Simulation summary

Sr3Zn (P4/mmm)
functional: DFT (PBEsol)
volume per atom: 39 A^3/atom

MoWAg2CuAl3 (No. 99), m/n superlattice, m = 1, n = 1
functional: HSE06 hybrid DFT
E_f: 0.2 eV per atom

TiNi2Pt2 (No. 13), m/n superlattice, m = 2, n = 2
functional: r2SCAN meta-GGA
volume per atom: 14 A^3/atom

HfVNi2Ge2 (No. 25), m/n superlattice, m = 1, n = 1
functional: r2SCAN meta-GGA
volume per atom: 14 A^3/atom

CuAgAs2S2 (No. 14), m/n superlattice, m = 2, n = 2
functional: DFT (PBEsol)
E_f: -0.1 eV per atom

Zr2V3W (R-3m)
functional: r2SCAN+rVV10
density of states within about 0.4 eV of the Fermi energy: 1.355 states/eV per atom

W2CoNi (No. 139)
functional: SevenNet-l3i5 (machine-learned potential)
bulk elastic modulus: 249 GPa

PtPdNiAl (No. 47)
functional: r2SCAN meta-GGA
density of states within about 0.4 eV of the Fermi energy: 0.596 states/eV per atom
spin polarization near the Fermi level: -51.82 %
highest Γ-point phonon frequency of the simulation cell: 273.2 cm⁻¹
highest spin moment of any atom: 0.653 Bohr magnetons

wurtzite GaP (No. 186)
functional: GFN1-xTB (tight binding)
Voigt–Reuss–Hill shear modulus: 39.14 GPa
polycrystalline Young's modulus (Hill): 98.77 GPa
elastic stiffness coefficient c11: 125.9 GPa
elastic stiffness coefficient c12: 46.27 GPa
elastic stiffness coefficient c13: 32.76 GPa
elastic stiffness coefficient c33: 146.6 GPa
lab value: GaP (F-43m): shear modulus 55.3 GPa (isotropic average of measured elastic constants), Young's modulus 140 GPa

AgCuAuI2Br2 (No. 81), m/n superlattice, m = 2, n = 2
functional: WC
volume per atom: 29 A^3/atom

ZrNbMo2SiGe (P21), 2 + 2 superlattice
functional: r2SCAN+D3(BJ)-ATM
E_f: -0.6 eV per atom

CaMgPN3 (No. 8), m/n superlattice, m = 2, n = 2
functional: HSE06 hybrid DFT
photon energy at which the absorption coefficient reaches 10 μm⁻¹: 5.401 eV
spectral reflectance at 589 nm: 11.74 %
refractive index at a wavelength of 589 nm: 2.043
589 nm extinction coefficient: 0.000
refractive index at a wavelength of 193 nm: 2.537
193 nm extinction coefficient: 0.589